First-principles data

Q: What does PW91 give for rhombohedral NbKO3 (at 2 gigapascals)?
A: The theoretical E_gap is 2.00 eV.

Task: estimate the PBE result for Zn5Sn (R32) (at 15 GPa).
Answer: volume strain εV -17.98 %

Q: What does PET-OMat-S (machine-learned potential) give for Fe7Si4 (P-6m2, #187)?
A: The incompressibility is 173 GPa.

Q: What does PBEsol give for InNiLi2 (F-43m, #216) (biaxially strained by +1.2% in the (111) plane)?
A: The atomic volume is 14.6 Å³ per atom.

Q: What does PBE+D3(BJ) give for ReMoS4 (P-6m2, #187)?
A: The length of lattice vector a is 3.137 Å, the c lattice constant is 11.94 Å, the volumetric mass density is 6.697 g cm⁻³ and the avg. NN distance rNN is 2.398 Å.

Task: estimate the PBEsol result for PtCo3Fe4 (Im-3m, #229).
Answer: density of states within about 0.2 eV of the Fermi energy 1.089 states/eV per atom, spin polarisation in the vicinity of the Fermi level -71.28 %, Hill-averaged shear modulus GH 56.29 GPa, modulus of elasticity (Hill average) 155.6 GPa, elastic tensor component C11 234.2 GPa and elastic tensor component C12 213.6 GPa

In experiments on In (I4/mmm), the volume is 26.02 Å³/atom (diffraction).
Q: What does r2SCAN give for bcc In?
A: The atomic volume is 26.5 Å³ per atom.

Task: estimate the PBE result for Mo3TaC4 (Pm-3m, #221) (at the lattice parameters of TaTi3C4).
Answer: density of states within about 0.2 eV of the Fermi energy 0.542 states/eV per atom, Hill-averaged shear modulus GH 178.5 GPa, modulus of elasticity (Hill average) 458.5 GPa, elastic tensor component C11 710.3 GPa, elastic tensor component C12 175.5 GPa and elastic tensor component C44 135.5 GPa

When Al0.5In0.5N (alloy, wurtzite, P63mc) is measured, the optical gap is 2.56 eV (film, sputtered on sapphire, degenerate n-type 10^20-10^21 cm-3, Burstein-Moss shifted).
Task: estimate the r2SCAN result for InAlN2 (P3m1).
Answer: theoretical E_gap 1.04 eV

Task: estimate the CHGNet 0.3.0 (machine-learned potential) result for tetragonal Ruddlesden-Popper Hf2Sr3O7 (I4/mmm, #139) ([110] axis strained uniaxially by +2.4%).
Answer: atomic volume 15.1 Å³ per atom

In the lab, Ta2O5 (Amm2) shows a band gap of 4.0 eV (powder, diffuse reflectance).
Task: estimate the PBE0 result for Ta2O5 (C2/m, #12).
Answer: theoretical lowest direct bandgap 5.515 eV

Q: What does PBEsol give for GeSi2O6 (C222) (+2% biaxial strain in the (100) plane, other dimensions held)?
A: The average in-plane stress (σxx + σyy)/2 (tensile > 0) is 4.931 GPa.

Task: estimate the SevenNet-l3i5 (machine-learned potential) result for In5AlP6 (Cm, #8).
Answer: incompressibility 63 GPa

Experimentally, CdSe (P63mc) has a volume of 28.05 Å³/atom (diffraction).
Task: estimate the PBEsol result for CdSe (Fm-3m, #225).
Answer: atomic volume 22.3 Å³ per atom

Experimentally, HfPbO3 (perovskite, Pbam) has a band gap of 3.4 eV (optical measurement).
Task: estimate the HSE06 result for cubic HfPbO3 (Pm-3m, #221) (input space group Pmmm, No. 47).
Answer: theoretical lowest direct bandgap 3.533 eV and relative energy vs. the Pm-3m polymorph 0.00 meV/atom

Q: What does PET-MAD-S 1.6 (machine-learned potential) give for GeSiO4 (Cmmm, #65) (+3% strain along the [010] axis, no transverse cell relaxation) (remark: without LO-TO splitting)?
A: The highest phonon wavenumber at q = 0 (without LO–TO splitting) is 861 cm^-1.

Task: estimate the WC result for face-centered cubic Rb.
Answer: density of states within about 0.2 eV of the Fermi energy 0.898 states/eV per atom and average band velocity magnitude at EF 7.197 10⁵ m/s

Task: estimate the PBE+D3 result for BAlPSb (Pmm2, #25).
Answer: density of states within about 0.2 eV of the Fermi energy 0.276 states/eV per atom and average band velocity magnitude at EF 6.039 10⁵ m/s

Task: estimate the LDA+SOC result for ZrLi2TeO6 (R3, #146).
Answer: CBM effective mass 0.82 m_0

Q: What does LDA give for CoLi6Cl8 (Fm-3m, #225) (biaxially strained by -0.8% in the (111) plane) (remark: doubtful: the average over energy may be far from the value at the Fermi level itself, and can even change the other way)?
A: The density of states within about 0.4 eV of the Fermi energy is 0.271 states/eV per atom and the spin polarisation in the vicinity of the Fermi level is -85.88 %.

Task: estimate the LDA result for PdLi2O2 (C2/m, #12) (remark: doubtful: it includes the strain energy of another functional's geometry).
Answer: heat of formation -1.48 eV per atom

Q: What does PET-MAD-S 1.6 (machine-learned potential) give for CsI (Fm-3m) (+3% biaxial strain in the (001) plane, other dimensions held)?
A: The lowest optical phonon frequency at Γ (imaginary shown as negative) is 49.32 cm^-1.

Task: estimate the MACE-MPA-0+D3(BJ) (machine-learned potential) result for Al2LuYO6 (P-3m1, #164) (biaxially strained by +0.8% in the (10-10) plane).
Answer: atomic volume 11.6 Å³ per atom

When In2S3 (I41/amd) is measured, the volume is 23.49 Å³/atom (293 K, diffraction).
Task: estimate the LDA result for In2S3 (I41/amd, #141).
Answer: atomic volume 23.1 Å³ per atom

Task: estimate the SCAN result for Zr3HfC4 (C2/m, #12) (biaxially strained by -3% in the (010) plane).
Answer: theoretical E_gap 0.00 eV

Q: What does MACE-MPA-0 (machine-learned potential) give for Sc12MnCoTe4 (P-62m) (+0.75% biaxial strain in the (0001) plane)?
A: The atomic volume is 22.2 Å³ per atom.

Q: What does r2SCAN+rVV10 give for CaCl2 (Fm-3m, #225)?
A: The lowest optical phonon frequency at Γ (imaginary shown as negative) is 165.2 cm^-1.

In the lab, SiO2 (alpha quartz, P3121) shows a formation enthalpy of -910.94 kJ/mol.
Q: What does MACE-MPA-0 (machine-learned potential) give for orthorhombic tridymite (SiO2) (C2221, #20)?
A: The heat of formation is -2.98 eV per atom.

Q: What does PBEsol give for ZrHfSi2S8 (I-4m2, #119)?
A: The volumetric mass density is 3.909 g cm⁻³, the avg. NN distance rNN is 2.206 Å, the length of lattice vector a is 8.207 Å, the c lattice constant is 7.345 Å and the average first-shell bond length around the S site is 2.123 Å.

Experimentally, MnTl2GeTe4 (I-42m) has a volume of 30.70 Å³/atom (175 K, diffraction).
Q: What does PET-OMat-S (machine-learned potential) give for MnTl2GeTe4 (I-42m, #121)?
A: The atomic volume is 32.6 Å³ per atom.

Task: estimate the PET-MAD-S 1.6 (machine-learned potential) result for hexagonal close-packed Ca (remark: doubtful).
Answer: relative energy vs. the I4/mmm polymorph -0.64 meV/atom

Task: estimate the PBEsol result for CuCo6 (P-3m1, #164).
Answer: volumetric mass density 9.438 g cm⁻³, avg. NN distance rNN 2.419 Å, length of lattice vector a 2.458 Å, c lattice constant 28.05 Å and average distance from the Cu site to its 12 nearest neighbors 2.495 Å